{"formula": "SnGe2SeTe2", "sg": "P3m1", "case": "(11-20) surface, thickness t = 8.5 Å", "xc": "LDA+SOC", "ionization energy [eV]": 5.0}
{"formula": "BiScSb2Te6", "case": "2D sheet", "xc": "LDA", "remark": "doubtful", "electron affinity [eV]": 4.8}
{"formula": "eta-Sn4Au", "sg": "Ccce", "xc": "GGA-PBE", "lattice constant a [Å]": 6.670, "lattice constant b [Å]": 11.96, "lattice constant c [Å]": 6.555, "density [g/cm³]": 8.534, "mean distance to the nearest neighbour [Å]": 2.906, "shortest distance between two atoms [Å]": 2.906, "experiment": "a = 6.516 Å (298 K, Bond X-ray diffractometry, on the paper's own axes); Sn4Au (η, PtSn4 type, Aea2): density 9.2 g/cm³"}
{"formula": "ordered Zr0.5Ti0.5N", "sg": "R-3m", "case": "neutral N vacancy (next to 6 Zr), 32-site supercell", "xc": "r²SCAN", "density of states within about 0.4 eV of the Fermi level [states/eV per atom]": 0.364}
{"formula": "Al2Ta3Ti3C4", "sg": "P-3m1", "case": "Mo replacing Ta (6-fold site), 1 out of 12", "xc": "GGA-PBEsol", "density of states within about 0.4 eV of the Fermi level [states/eV per atom]": 0.302}
{"formula": "TaBaS3", "sg": "P6_3/mmc", "case": "(10-10) surface, thickness t = 17.7 Å", "xc": "GGA-PBEsol", "surface energy [J/m2]": 0.3}
{"formula": "MgCdSe2", "sg": "I-42d", "case": "neutral Mg-on-Cd antisite, 32-atom cell, from the pure elements", "xc": "MACE-MPA-0 (machine-learned potential)", "formation energy [eV]": -1.2}
{"formula": "PtSn2ZrSe8", "sg": "P2/m", "case": "2D sheet, 1 layer thick", "xc": "GGA-PBEsol", "ionization energy [eV]": 5.8}
{"formula": "Ag3PS3", "sg": "R3c", "xc": "GGA-PBEsol", "formation energy [eV/atom]": -0.1}
{"formula": "Ni2CoFe", "sg": "Pmm2", "case": "(110) surface, thickness t = 4.1 Å", "xc": "GGA-PBE", "mean distance to the nearest neighbour [Å]": 2.410, "distance between the film's outermost nuclei [Å]": 2.034, "shortest distance between two atoms [Å]": 2.386}
{"formula": "alpha-quartz GeO2", "sg": "P3_221", "case": "Al replacing Ge, with 11.1% aluminum", "xc": "LDA", "lattice constant a [Å]": 4.927, "lattice constant c [Å]": 5.613, "mean distance from the doped site to its 4 nearest neighbours [Å]": 1.751, "change in volume per atom [%]": 0.541}
{"formula": "ZrC", "case": "(110)-cut slab, ~8 Å thick, outermost Zr replaced by Hf", "xc": "GGA-PBE", "work function [eV]": 3.7}
{"formula": "MoSiC2", "sg": "P6_3mc", "case": "neutral native C interstitial, 32-site supercell", "xc": "GGA-PBEsol", "density of states within about 0.4 eV of the Fermi level [states/eV per atom]": 0.464}
{"formula": "In6P5As", "sg": "Cm", "case": "(010) surface, thickness t = 6.3 Å", "xc": "GGA-PBEsol", "mean distance to the nearest neighbour [Å]": 2.534, "distance between the film's outermost nuclei [Å]": 4.636, "shortest distance between two atoms [Å]": 2.509}
{"formula": "GaAs", "sg": "R-3m", "xc": "GGA-PBEsol", "remark": "doubtful: the gap is so narrow that the bands may be crossed or inverted", "calculated band gap [eV]": 0.1, "experiment": "GaAs (zincblende, F-43m): band gap 1.43 eV"}
{"formula": "NiCaH3", "sg": "Pm-3m", "case": "Mg replacing Ca, 1 out of 8", "xc": "r²SCAN", "remark": "doubtful: it includes the strain energy of another functional's geometry", "substitution energy [eV]": 1.6}
{"formula": "AlGa3In2N6", "sg": "Cm", "xc": "SevenNet-l3i5 (machine-learned potential)", "bulk modulus [GPa]": 157}
{"formula": "orthorhombic BaCl2", "sg": "Pnma", "case": "(001) surface, thickness t = 4.7 Å", "xc": "r²SCAN", "ionization energy [eV]": 8.1}
{"formula": "zinc-blende MgSe", "sg": "F-43m", "case": "Al substituting for Mg, 6.25% Al", "xc": "GGA-PBEsol", "lattice constant a [Å]": 5.941, "mean distance from the doped site to its 4 nearest neighbours [Å]": 2.453, "change in volume per atom [%]": 0.225}
{"formula": "Be2PI", "sg": "R3m", "case": "2D sheet, 1 layer thick", "xc": "PBE+D3(BJ)", "remark": "doubtful", "electron affinity [eV]": 3.7}
{"formula": "Sn4GeSeTe4", "sg": "Cm", "case": "neutral antisite Ge on the Te sublattice (site 3 of 4), 30-site supercell", "xc": "GGA-PBEsol", "remark": "doubtful", "net spin moment of the cell [μB]": 0.206, "largest spin moment on one atom [μB]": 0.021}
{"formula": "MgO", "sg": "Fm-3m", "case": "(110) surface, 16.4 Å film", "xc": "r²SCAN", "ionization energy [eV]": 4.8, "experiment": "MgO (Fm-3m): ionisation energy 6.7 eV (MIES)"}
{"formula": "AlGaLi2O4", "sg": "C2/m", "case": "(010) surface, thickness t = 4.3 Å", "xc": "GGA-PBE", "surface energy [J/m2]": 1.8}
{"formula": "ordered Sn1.5Si1.5N4", "sg": "P-6", "case": "S replacing N (next to 3 Si), 1 out of 16", "xc": "GGA-PBEsol", "remark": "doubtful", "net spin moment of the cell [μB]": 0.141, "largest spin moment on one atom [μB]": 0.009}